DFT results

PBE0@PBE predicts that ordered MoS1.5Se0.5 in P3m1 (uniaxially strained by -3% along [0001], zero transverse strain) has a theoretical bandgap energy of 1.61 eV. In experiments on MoS1.5Se0.5 (alloy, P63/mmc), the optical gap is 1.79 eV (1 layer, photoluminescence). LDA gives NbMoRuCo intermetallic in Pmmm (+2.4% (001) biaxial strain, out-of-plane dimension fixed) a DOS near EF (about ±0.2 eV) of 1.199 states/eV per atom and a ⟨vF⟩ of 4.055 10⁵ m/s. PBEsol predicts that GeSiN2O in Cm has a volume of 12.8 A^3/atom. HSE06@PBE predicts that the barium yttrium tantalum fluoride Ba2YTaF12 in C222 (uniaxially strained by +2% along [010], zero transverse strain) has a theoretical direct gap Eg,dir of 7.336 eV. PET-OMat-S+D3(BJ) (machine-learned potential) predicts that α-AlF3 (at the lattice parameters of GaF3) has an elastic modulus C44 of 80.15 GPa, a Poisson's ratio (Hill) of -0.162, a polycrystalline P-wave velocity of 6.125 km s⁻¹, a polycrystalline transverse sound velocity of 4.623 km s⁻¹ and a θD^el of 646.2 K. PET-OMat-S+D3(BJ) (machine-learned potential) gives GaIn3Se3S in P3m1 ((0001)-plane biaxial strain: -1.5%) a min. optical phonon freq. at Γ (imag. as negative) of 17.88 cm^-1. MS2 predicts that MgCdZn2O4 in Amm2 (+1.2% biaxial strain in the (001) plane) has a mh* (harmonic average over directions) of 0.502 mₑ. PBEsol gives Mg2BVO6 in R3 (remark: without LO-TO splitting) a highest phonon wavenumber at q = 0 (without LO–TO splitting) of 1127 cm^-1. AM05 gives W2NbCrN4 in P3m1 (+2% biaxial strain in the (0001) plane) a DOS near EF (about ±0.4 eV) of 0.522 states/eV per atom. PBE gives the sodium tin sulfide Na4SnS4 in P-421c (under uniaxial strain of -2% in the [110] direction) a ⟨ε⊥⟩ of 0.389 %. PBE predicts that Cu3PAs in P-6m2 has a DOS near EF (about ±0.2 eV) of 0.758 states/eV per atom. AM05 predicts that ordered NiIn1.5Al0.5 in Cmmm has a volume of 18.1 A^3/atom.